Task: estimate the PBE result for the Ge₂Sb₂Se₅ (010) surface (space group #8) (11.2 Å thick).
Answer: theoretical band gap 0.5 eV

Q: What does r2SCAN give for InAlAsSb (space group #156)?
A: The theoretical band gap is 0.3 eV.

Q: What does BLYP give for the (100) surface of Cu2TlSe2 (space group I4/mmm) (5.7 Å film)?
A: The theoretical band gap is 0.0 eV.

Measurements on bulk GaP (zincblende, F-43m) find a band gap of 2.25 eV (300 K).
Q: What does HSE06@PBE give for the zinc-blende GaP (110) surface (space group #216) (15.6 Å thick)?
A: The theoretical band gap is 1.8 eV.

Q: What does PBEsol give for SnGeSi₄ (space group #44)?
A: The theoretical band gap is 0.2 eV.

When bulk Ga0.5In0.5P (CuPt-ordered, R3m) is measured, the band gap is 1.85 eV (298 K, ordered alloy, smallest gap observed).
Q: What does HSE06@PBE give for the CuPt-ordered InGaP₂ (112̄0) surface (space group #160) (8.0 Å thick)?
A: The theoretical band gap is 2.0 eV.

Task: estimate the HSE06@PBE result for the InGaAlP₃ (112̄0) surface (space group #156) (5.9 Å thick).
Answer: theoretical band gap 1.2 eV

In the lab, bulk AlSb (cubic, F-43m) shows a band gap of 1.62 eV (298 K).
Q: What does LAK give for the wurtzite AlSb (112̄0) surface (6.5 Å thick)?
A: The theoretical band gap is 0.9 eV.

Task: estimate the PBE result for 4H-Ge.
Answer: theoretical band gap 0.0 eV

Task: estimate the AM05 result for a (110) film of NaLiGaH2 (about 8 Å thick (on the ordered crystal's own axes)).
Answer: theoretical band gap 0.0 eV

Task: estimate the SCAN result for a sheet of InGaSe₂ (space group #186) (3L).
Answer: theoretical band gap 1.1 eV

Q: What does LDA give for SbP (space group #39)?
A: The theoretical band gap is 0.0 eV.

Q: What does PBE give for Hf₄Sn₂SiGeO₁₆ (space group #47)?
A: The theoretical band gap is 1.9 eV.

Q: What does RPBE give for the Ti₂TaAl₃ (110) surface (space group #47) (4.6 Å thick)?
A: The theoretical band gap is 0.0 eV.

Q: What does rVV10 give for GeGa₂Te₄ (space group #160)?
A: The theoretical band gap is 0.0 eV.

Task: estimate the WC result for LaYO₃ (space group #156).
Answer: theoretical band gap 3.9 eV

Q: What does PBE give for the WMo (001) surface (space group #11) (20.7 Å thick)?
A: The theoretical band gap is 0.0 eV.

In the lab, VN (Fm-3m) shows a band gap of 0 eV (NaCl type, a metal, no gap).
Task: estimate the LDA result for VN (space group #225).
Answer: theoretical band gap 0.0 eV

Q: What does PBE give for the BaSr₂O₃ (101̄0) surface (space group #164) (12.8 Å thick)?
A: The theoretical band gap is 0.5 eV.

In the lab, bulk LiAl (NaTl type, Fd-3m) shows a band gap of 0 eV (metallic, no gap).
Task: estimate the PBEsol result for the (110) surface of beta-LiAl (space group Fd-3m) (9.0 Å film).
Answer: theoretical band gap 0.0 eV

Experiment gives SiC (P63mc) a band gap of 3.2 eV (2H).
Task: estimate the HSE06@PBE result for 2H-SiC (space group P63mc).
Answer: theoretical band gap 3.2 eV

Task: estimate the PBE+D3(BJ) result for a sheet of BeCl₂ (space group #164) (3L).
Answer: theoretical band gap 5.9 eV

Task: estimate the PBE+SOC result for the FeB-type HfSi (001) surface (space group #62) (10.5 Å thick).
Answer: theoretical band gap 0.0 eV

When bulk BaCd2As2 (P-3m1) is measured, the band gap is 0.73 eV (powder, photoluminescence).
Q: What does HSE06 give for the CaAl2Si2-type BaCd₂As₂ (101̄1) surface (7.1 Å thick)?
A: The theoretical band gap is 1.4 eV.

In experiments on TiO2 (P42/mnm), the band gap is 3.0 eV (rutile, direct).
Task: estimate the HSE06 result for rutile TiO2 (space group P42/mnm).
Answer: theoretical band gap 3.4 eV

Measurements on SnO (P4/nmm) find an optical gap of 4.2 eV (nanostructure, 1 layer, electron energy-loss onset).
Task: estimate the PBE+D3(BJ) result for a sheet of α-SnO (space group #129) (1 ML).
Answer: theoretical band gap 3.0 eV

Q: What does PBE0@PBE give for Zn2SnSiO6 (space group R3)?
A: The theoretical band gap is 4.9 eV.

As measured, bulk RuAl (Pm-3m) has a band gap of 0 eV (metallic, no gap).
Task: estimate the LDA result for the (110) surface of B2 RuAl (space group Pm-3m) (10.5 Å film).
Answer: theoretical band gap 0.0 eV

Task: estimate the LDA result for HfGeO₄ (space group #7).
Answer: theoretical band gap 3.3 eV

Experiment gives bulk FeAsS (P21/c) a band gap of 0.78 eV.
Task: estimate the HSE06 result for the (010) facet of arsenopyrite (FeAsS) (5.6 Å thick) (remark: doubtful).
Answer: theoretical band gap 0.8 eV

Experiment gives ScCuS2 (P3m1) a band gap of 2.05 eV (powder, diffuse reflection spectroscopy).
Task: estimate the PW91 result for ScCuS2 (space group P3m1).
Answer: theoretical band gap 0.9 eV

Q: What does vdW-DF2 give for a sheet of WTiMo₂Te₈ (space group #6) (2L)?
A: The theoretical band gap is 0.0 eV.